Computed values

Calculations on Y2ZrCu3 [P-3m1, No. 164] with GGA-PBEsol yield a wavenumber of the lowest-lying optical phonon at the Brillouin zone centre (negative if imaginary) of 53.99 cm-1.
Calculations on Ir2Ag3 [R-3m, No. 166] with SevenNet-l3i5 (machine-learned potential) yield an elastic stiffness constant C44 of 17.42 GPa, a ν (Hill average) of 0.384, a longitudinal acoustic velocity (polycrystalline average) of 3.774 km s⁻¹, a transverse acoustic velocity vT in polycrystalline form of 1.637 km s⁻¹ and a θD^el of 216.5 K.
With r²SCAN, we obtain for YAuC2 [Amm2, No. 38] a volume per atom of 14.8 Å³ per atom.
Calculations on potassium hexafluoroosmate(V) [R-3, No. 148] with r2SCANh yield a magnetic moment of 0.38 μB per atom.
With GGA-PBEsol, we obtain for ordered In0.6Ga0.4As0.8Sb0.2 [R3m, No. 160] (+1% equibiaxial strain in (0001)) (remark: without LO-TO splitting) a top zone-centre optical mode of 250 cm-1.
With r2SCAN+rVV10, we obtain for Hg6S2Te3Se [P1, No. 1] a ΔH_mix relative to Hg3SSe2 (Cmc21) and Hg3STe2 (Cmc21) of 2.958 meV per atom.
With TM, we obtain for B20 nickel monosilicide [P213, No. 198] a volume per atom of 11.1 Å³ per atom. In the lab, NiSi (Pnma) shows a volume of 12.10 Å³/atom (diffraction).
Calculations on ZrNbAs [I4/mmm] with optB88-vdW yield a volume per atom of 18.6 Å³ per atom.
With HLE16, we obtain for RbAgAu2Se2 [C2/m, No. 12] a conduction-band effective mass of 0.82 m_e.
With HSE06, we obtain for chromium tetraphosphide [Immm, No. 71] (remark: doubtful: it relaxed to a cell whose proportions differ from the given one's by over 8%) a formation energy of 0.10 eV per atom.
Calculations on In2PdNi [P4/mmm, No. 123] with HSEsol yield a volume per atom of 15.9 Å³ per atom.
Calculations on Zr8Pt2CuNi [I4/mmm, No. 139] with LDA (VWN) yield an electronic density of states near the Fermi level (within about 0.4 eV) of 0.780 states/eV per atom.
With PET-OMAD-S (machine-learned potential), we obtain for CsNaS [P-6m2, No. 187] a wavenumber of the lowest-lying optical phonon at the Brillouin zone centre (negative if imaginary) of 71.55 cm-1, a directionally averaged lattice thermal conductivity κL at room temperature of 1.195 W m-1 K-1, a lattice thermal conductivity κ⊥ (normal to c) at room temperature of 1.360 W m-1 K-1, a phonon thermal conductivity along the c-axis at room temperature of 0.865 W m-1 K-1 and an average κL at room temperature (isotopically pure) of 1.197 W m-1 K-1.
With GGA-PBEsol, we obtain for Fr2MnI2Cl4 [I4/mmm] (remark: without LO-TO splitting) a top zone-centre optical mode of 340 cm-1.
With GGA-PBEsol, we obtain for ordered Mg0.2Hg0.8S0.8Se0.2 [R3m, No. 160] (biaxially strained by +1.6% in the (0001) plane, cell otherwise fixed) a strain energy per atom of 5.222 meV per atom and an average in-plane stress (tensile positive) of 1.986 GPa.
With Stillinger-Weber (force field), we obtain for Cd2Hg2SeTe3 [Pmm2] a wavenumber of the lowest-lying optical phonon at the Brillouin zone centre (negative if imaginary) of 43.09 cm-1.
With r²SCAN, we obtain for Zr2CN [P63/mmc, No. 194] (in the Nb2CN lattice) a bulk resistivity at room temperature of 28.1 μΩ·cm.
Calculations on LaInGaAl2 [Cmcm, No. 63] with HSE06 yield a calculated Eg of 0.00 eV.
With GGA-PBEsol, we obtain for V2Sn [I4/mmm, No. 139] (-2% equibiaxial strain in (100)) an electronic density of states near the Fermi level (within about 0.2 eV) of 0.657 states/eV per atom, a Fermi velocity averaged over the Fermi surface of 3.282 10⁵ m/s, a strain energy per atom of 9.796 meV per atom and an average in-plane stress (tensile positive) of -5.243 GPa.
Calculations on Na2ThAs2 [P-3m1] (+2.4% biaxial strain in the (11-20) plane) with LC-ωPBE yield a calculated Eg^dir of 6.410 eV, a strain energy per atom of 9.025 meV per atom and an average in-plane stress (tensile positive) of 2.231 GPa.
With GGA-PBEsol, we obtain for ZrAlN2 [I41/amd] a wavenumber of the lowest-lying optical phonon at the Brillouin zone centre (negative if imaginary) of 124.4 cm-1, a phonon-limited basal-plane resistivity at room temperature of 15.58 μΩ·cm, a phonon-limited resistivity along the c axis at room temperature of 42.03 μΩ·cm, an electron-phonon coupling constant λ of 0.470 and a conduction-electron mean free path at room temperature of 7.392 nm.
With r2SCAN+rVV10, we obtain for V5Ni [P2/m, No. 10] a volume per atom of 12.6 Å³ per atom.
With GGA-PBEsol, we obtain for ordered Ga0.5Al1.5BSb3 [P3m1, No. 156] (remark: without LO-TO splitting) a top zone-centre optical mode of 567 cm-1.
With r²SCAN, we obtain for ordered Ba2SnSe0.5S3.5 [P1, No. 1] (remark: doubtful) a mh* (harmonic average over directions) of 0.669 m_e.
With WC, we obtain for BaSrNb2O6 [Fm-3m] a calculated Eg of 0.00 eV.
Calculations on Na3Sr3Zn3Bi2As [Imm2] with r2SCAN+D4 (remark: doubtful) yield a conduction-band effective mass of 0.23 m_e.
Calculations on Mn2Ge [P63/mmc, No. 194] (under +1.5% shear between [0001] and [11-20]) with MACE-MPA-0 (machine-learned potential) yield a strain energy per atom of 0.345 meV per atom and a τ_shear of 0.564 GPa.
Calculations on InGaS2Te [Cc, No. 9] with r²SCAN yield a calculated Eg of 1.85 eV.
Calculations on Ag4AuSn [C2] with PET-MAD-S 1.6 (machine-learned potential) yield a volume per atom of 18.3 Å³ per atom.
With HSE06, we obtain for YPt2Al3 [P6/mmm, No. 191] a volume per atom of 17.4 Å³ per atom.
Calculations on TlSnCl3 [R-3] with optB86b-vdW yield a calculated Eg of 3.16 eV.
Calculations on CuAgIn [Cc, No. 9] with PET-OMat-S (machine-learned potential) yield a θD^el of 184.5 K.